When CdZn2SeTe2 in P3m1 is calculated with PBEsol, the a is 4.273 Å, the lattice constant c is 10.56 Å, the ρ is 5.742 g cm⁻³, the avg. NN distance rNN is 2.568 Å and the smallest interatomic separation is 2.441 Å.

We ran r2SCAN on HfZrTi2O8 in Imm2 and found that its a is 6.675 Å, its b-axis lattice constant is 6.693 Å and its lattice constant c is 6.199 Å.

When TiTa4VC4 in C2/m is calculated with PBEsol, the a is 14.60 Å, the b-axis lattice constant is 3.086 Å, the lattice constant c is 5.345 Å and the β (conventional cell) is 97.00 °.

When Hg substituting for Al (site 2 of 2) in D022 TiAl3 in I4/mmm (1 in 27) is calculated with PBEsol, the a is 3.831 Å, the lattice constant c is 8.583 Å, the average nearest-neighbor distance at the 12-coordinate dopant site is 2.848 Å and the lattice volume change on a per-atom basis is 0.894 %.

When F substituting for C (next to 2 Hf and 4 Ti) in HfTiC2 in P4/mmm (1 in 16) is calculated with PBEsol, the a is 3.179 Å, the lattice constant c is 4.455 Å, the average nearest-neighbor distance at the 6-coordinate dopant site is 2.379 Å and the lattice volume change on a per-atom basis is 0.885 %.

When AgSrN in P42/mmc is calculated with PBE, the a is 4.101 Å and the lattice constant c is 7.209 Å.

When InGaAl2O6 in R3 is calculated with PBEsol, the a is 5.019 Å and the lattice constant c is 13.34 Å.

When Ga-site Zn in β-InGaO3 (1 out of 6) is calculated with PBE, the a is 13.28 Å, the b-axis lattice constant is 3.284 Å, the lattice constant c is 6.076 Å, the average nearest-neighbor distance at the 4-coordinate dopant site is 1.965 Å and the lattice volume change on a per-atom basis is 0.917 %.

We ran r2SCAN on As-site Sn (site 1 of 2) in B3As2Sb in P3m1 (1 out of 8) and found that its a is 3.521 Å, its lattice constant c is 8.683 Å, its average nearest-neighbor distance at the 4-coordinate dopant site is 2.243 Å and its lattice volume change on a per-atom basis is 2.248 %.

When Sb substituting for Te in SnGeSeTe in R3m (1 in 7) is calculated with PBEsol, the a is 4.162 Å, the lattice constant c is 21.07 Å, the average nearest-neighbor distance at the 3-coordinate dopant site is 2.779 Å and the lattice volume change on a per-atom basis is -1.494 %.

We ran PBE on rhombohedral GeSe and found that its a is 3.973 Å and its lattice constant c is 10.39 Å. In experiments on GeSe (R3m), c = 10.01 Å (powder XRD).

We ran PBE on Nb-site Zr in ScTaNb2Re2 in Imm2 (25% Zr substitution) and found that its a is 5.305 Å, its b-axis lattice constant is 5.544 Å, its lattice constant c is 7.524 Å, its average nearest-neighbor distance at the 6-coordinate dopant site is 2.745 Å and its lattice volume change on a per-atom basis is 1.730 %.

When Hf2ZrMoPb2 in C2/m is calculated with PBEsol, the a is 15.81 Å, the b-axis lattice constant is 3.727 Å and the lattice constant c is 4.619 Å.

We ran PBE on KYS2 in R-3m and found that its a is 4.053 Å, its lattice constant c is 22.08 Å, its ρ is 3.047 g cm⁻³, its avg. NN distance rNN is 2.880 Å and its smallest interatomic separation is 2.771 Å. In the lab, it shows a = 4.022 Å (α-NaFeO2 type, X-ray diffraction).

When ScInAl2N4 in Pm is calculated with PBE, the a is 5.199 Å, the b-axis lattice constant is 3.314 Å and the lattice constant c is 5.914 Å.

When a substitutional Sb atom (site 1 of 2) in Sn in P63/mmc (3.12% Sb substitution) is calculated with PBEsol, the a is 4.631 Å, the lattice constant c is 15.12 Å, the average nearest-neighbor distance at the 4-coordinate dopant site is 2.893 Å and the lattice volume change on a per-atom basis is 0.638 %.

When Ni-site Li in NiAl in R-3m (1 out of 16) is calculated with PBE, the a is 2.735 Å, the lattice constant c is 11.77 Å, the average nearest-neighbor distance at the 12-coordinate dopant site is 2.658 Å and the lattice volume change on a per-atom basis is 0.834 %.

When In-site Cd (site 1 of 4) in In4Se3S in P3m1 (1 out of 16) is calculated with PBE+D3(BJ), the a is 4.024 Å, the lattice constant c is 16.18 Å, the average nearest-neighbor distance at the 4-coordinate dopant site is 2.674 Å and the lattice volume change on a per-atom basis is -0.509 %.

We ran rev-vdW-DF2 on Sn-site Sb in SnMoSe4 in P-6m2 (1 out of 4) and found that its a is 3.477 Å, its lattice constant c is 13.22 Å, its average nearest-neighbor distance at the 6-coordinate dopant site is 2.787 Å and its lattice volume change on a per-atom basis is 0.636 %.

When Ba2LaTaO6 in C2/m is calculated with PBEsol, the a is 10.44 Å, the b-axis lattice constant is 6.046 Å, the lattice constant c is 6.132 Å, the ρ is 7.237 g cm⁻³, the avg. NN distance rNN is 2.169 Å and the β (conventional cell) is 125.1 °.

When In2GaAl3N6 in Cm is calculated with PBEsol, the a is 12.03 Å, the b-axis lattice constant is 3.245 Å and the lattice constant c is 7.710 Å.

We ran PBE+D3(BJ) on BiSbSTe2 in Cm and found that its a is 7.268 Å, its b-axis lattice constant is 4.194 Å, its lattice constant c is 10.03 Å, its ρ is 6.918 g cm⁻³, its avg. NN distance rNN is 2.963 Å and its mean interatomic distance between antimony and its 6 nearest neighbouring atoms is 2.949 Å.

When Co2PtPdSi2 in P-4m2 is calculated with PBE, the a is 3.903 Å and the lattice constant c is 5.459 Å.

When MgSiN2 in P3m1 is calculated with PBEsol, the a is 3.084 Å and the lattice constant c is 5.272 Å.

When RhCd2 in P4/mmm (with -0.8% equibiaxial strain applied parallel to (001)) is calculated with PBEsol, the a is 4.480 Å and the lattice constant c is 3.020 Å.

When Ge3SSeTe in P3m1 is calculated with PBEsol, the a is 3.956 Å, the lattice constant c is 9.907 Å, the ρ is 5.645 g cm⁻³, the avg. NN distance rNN is 2.684 Å and the smallest interatomic separation is 2.589 Å.

When Si substituting for Sb in a sheet of AlSb (1 in 18) is calculated with PBEsol, the a is 3.353 Å, the geometric thickness (center to center of the outermost atoms) is 6.334 Å, the average nearest-neighbor distance at the 3-coordinate dopant site is 2.634 Å and the ΔA_atom/A_atom is -3.578 %.

When Ca2Cd2AlAs in P-6 is calculated with PBEsol, the a is 7.440 Å and the lattice constant c is 8.677 Å.

When Ni2In3 in P-3m1 is calculated with PBEsol, the a is 4.349 Å, the lattice constant c is 5.264 Å, the ρ is 8.896 g cm⁻³, the avg. NN distance rNN is 2.609 Å and the smallest interatomic separation is 2.607 Å. In experiments on Ni2In3 (P-3m1), a = 4.39, c = 5.3 Å (δ', D5_13).

When Cl substituting for Se (site 1 of 4) in MoSeTe in Pm (1 in 8) is calculated with r2SCAN+D3(BJ), the a is 6.110 Å, the b-axis lattice constant is 3.379 Å, the lattice constant c is 13.64 Å, the average nearest-neighbor distance at the 3-coordinate dopant site is 2.635 Å and the lattice volume change on a per-atom basis is 0.535 %.

We ran PBEsol on N-site C (site 3 of 6) in GaSc2Al3N6 in Amm2 (16.7% C substitution) and found that its a is 4.322 Å, its b-axis lattice constant is 4.276 Å, its lattice constant c is 12.71 Å, its average nearest-neighbor distance at the 6-coordinate dopant site is 2.141 Å and its lattice volume change on a per-atom basis is 2.114 %.

When HfC in I4/mmm (under +1% of biaxial strain in the (001) plane) is calculated with PBEsol, the a is 3.289 Å and the lattice constant c is 4.586 Å.